Simulation summary

Within DFT-PBEsol, TaGe (space group I-4m2, #119) is found to have a mass per unit volume of 12.04 g cm⁻³, a mean nearest-neighbour (NN) spacing of 2.577 Å, a lattice parameter a of 4.952 Å, a cell length c of 2.852 Å and a ⟨d⟩ from the Ta site to its 6 NNs of 2.668 Å. In4AlGaSb6 (space group P3m1, #156) (-0.8% biaxial strain in the (0001) plane) was studied in DFT-PBE, where its average in-plane stress (tensile positive) equals -0.703 GPa. Within DFT-HSE06, HfSSe (space group P3m1, #156) (+1% uniaxial strain along [11-20]) (remark: doubtful: the step to a band edge, which was taken from another method's bands, may not hold here) is found to have a calculated energy band gap of 1.26 eV. rutile ZnF2 (space group P42/mnm) was studied in DFT-PBE, where its shear modulus (VRH average) equals 34.32 GPa, its VRH Young's modulus equals 92.22 GPa, its C11 equals 114.5 GPa, its C12 equals 82.16 GPa, its C13 equals 82.41 GPa and its C33 equals 179.8 GPa. When ZnF2 (P42/mnm) is measured, the shear modulus is 39.37 GPa (rutile, 296 K, Hill average from single-crystal elastic constants, ultrasonic pulse), the C11 is 125.5 GPa, the C12 is 91.8 GPa, the C13 is 83 GPa and the C33 is 192.2 GPa.